Simulation summary

Within HISS+SOC, a (11-20)-oriented Pb2SnSeTe2 surface [P3m1] (6.7 Å thin film) is found to have a theoretical band gap E_g of 0.9 eV. Within r²SCAN, a (10-10)-oriented ZrCoC surface [P-62m] (15.4 Å thin film) is found to have a theoretical band gap E_g of 0.0 eV. The (100) surface of La5P4As [Immm] (8.5 Å film) was studied in HSE06, where its theoretical band gap E_g equals 0.6 eV. Within HSE03, a (110)-oriented Ag3SiTe4 surface [Pmn21] (11.3 Å thin film) is found to have a theoretical band gap E_g of 0.0 eV. Within r²SCAN, the (110) surface of Fe3Co3Ni [I4mm] (6.9 Å film) is found to have a theoretical band gap E_g of 0.0 eV. The (110) surface of MgRhPdZn [F-43m] (8.6 Å film) was studied in HISS+SOC, where its theoretical band gap E_g equals 0.0 eV. Within HISS, the (100) surface of SrPdAuSi2 [I-4m2] (6.5 Å film) is found to have a theoretical band gap E_g of 0.0 eV. When LiNb3O8 (P21/c) is measured, the band gap is 3.71 eV (powder, diffuse reflectance). Within r²SCAN, LiNb3O8 [P21/c] is found to have a theoretical band gap E_g of 3.6 eV.